First-principles data

formula, symmetry, system, functional, remark, result, lab value
Cs₂SiBrI₅, "I4mm, #107", -, DFT (PBEsol), -, volume 39.3 Å³ per atom, -
Tl2O, -, "sheet, -1.5% biaxial strain in its plane", DFT (PBE), -, ionization potential 4.75 eV, -
GaIn₂AsSb₂, "P3m1, #156", pressure: 3 GPa, DFT (PBE), -, volume 30.2 Å³ per atom, -
ordered Ge₀.₂₅Sn₀.₇₅O₂, "Cmmm, #65", -, rigid-ion Morse (force field), -, volume 11.3 Å³ per atom, -
rock-salt InN, Fm-3m, -, DFT (PBE), doubtful, density of states within about 0.2 eV of the Fermi level 0.013 states/eV per atom, -
Bi₃SbTe₆, "R3m, #160", (0001) in-plane biaxial strain of -2.4%, PBE+D3, -, volume 33.7 Å³ per atom, -
MgSn₅O₆, "P4mm, #99", -, r2SCAN+D3(BJ), -, hole mass (harmonic mean over directions) 1.348 m_e, -
Rb₄Sb₃Br₃, "Cm, #8", -, PET-OMAD-S (machine-learned potential), without LO-TO splitting, highest zone-center phonon frequency 210 cm⁻¹, -
ordered Zr₀.₅Ti₀.₅Si, "Pmmn, #59", pressure: 12 GPa, DFT (PBEsol), -, density of states within about 0.2 eV of the Fermi level 0.367 states/eV per atom, -
Cd₂EuAs₂, "P3̄m1, #164", fixed BaCd₂As₂ cell, LDA (VWN), -, calculated band gap 0.00 eV, -
NbTa₂CN₂, "Cm, #8", -, DFT (PBE), -, formation energy -0.91 eV per atom, -
ordered Ba₀.₅Sr₀.₅Hf₀.₅Ti₀.₅O₃, "Pmmm, #47", -, DFT (PBE), -, mean electron effective mass 0.67 electron masses, -
LiSbHf₂O₆, "I4̄2m, #121", -, MACE-MPA-0 (machine-learned potential), -, volume 13.1 Å³ per atom, -
TiSi, "Cmmm, #65", "+4.5% (010) biaxial strain, out-of-plane dimension fixed", RPBE, -, calculated band gap 0.00 eV, "unstrained TiSi (Pnma): band gap = 0 eV (metallic, no gap)"
NiAg2, Immm, -, DFT (r2SCAN), -, density of states within about 0.2 eV of the Fermi level 0.623 states/eV per atom; mean Fermi velocity 4.555 10⁵ m/s, -
Au₈S, "Immm, #71", -, DFT (PBEsol), -, formation energy 0.27 eV per atom, -
Fe2Ge3, P-4c2, -, MACE-MPA-0 (machine-learned potential), -, formation energy -0.09 eV per atom, -
ordered CoGe₀.₅Si₀.₅, "P2₁/m, #11", -, DFT (PBE), -, formation energy -0.35 eV per atom, -
NbSeI₂, -, "freestanding sheet, biaxial strain ε_∥ = +2.4%", PET-MAD-S 1.6 (machine-learned potential), -, "energy relative to the unstrained cell 8.108 meV/atom; mean in-plane stress, positive in tension 1.044 N/m", -
TaNb₂TiSi₄, "Pmm2, #25", -, DFT (PBE), -, density of states within about 0.2 eV of the Fermi level 0.460 states/eV per atom, -
trigonal Te, -, uniaxially strained by +1.2% along [0001], PET-MAD-S 1.6 (machine-learned potential), -, volume 36.4 Å³ per atom, unstrained Te (P3221): volume = 33.77 Å³/atom (diffraction)
ordered In₀.₅Al₀.₅P₀.₅As₀.₅, "Pmm2, #25", -, GW (G0W0 from PBE), -, calculated smallest direct gap 1.497 eV, -
SrSnO2, P4mm, -, DFT (LDA), -, volume 15.9 Å³ per atom, -
Pr2MnIr5B2, P4/mbm, -, DFT (PBE), -, volume 15.5 Å³ per atom, -
A15 GaMo₃, -, -, DFT (PBE), -, density of states within about 0.2 eV of the Fermi level 0.474 states/eV per atom, -
Ba, Fm-3m, -, AM05, doubtful: it includes the strain energy of another functional's geometry, energy relative to the bcc structure 17.70 meV/atom, -
BiAgK₂I₆, "Fm3̄m, #225", pressure: 2 GPa, DFT (r2SCAN), -, calculated smallest direct gap 1.980 eV, -
ordered Sr₀.₅Ca₀.₅ZrO₃, "Cmmm, #65", -, DFT (PBE), without LO-TO splitting, highest zone-center phonon frequency 735 cm⁻¹, -
Fe5CoPtNi, P4/mmm, -, DFT (PBEsol), -, density of states within about 0.2 eV of the Fermi level 1.012 states/eV per atom; spin polarisation near the Fermi level -40.43 %; largest spin moment on one atom 2.594 μB, -
TiS₂, -, freestanding sheet, DFT (PBEsol), -, calculated band gap 0.66 eV, -
ordered In₀.₅Ga₀.₅S, -, "freestanding sheet, fixed InGaSe₂ cell", PBEsol+D3, doubtful, ionization potential 6.12 eV, -
Sn₃Co₆TiSi₃, "P3m1, #156", -, AM05, -, net magnetic moment 0.03 μB per atom, -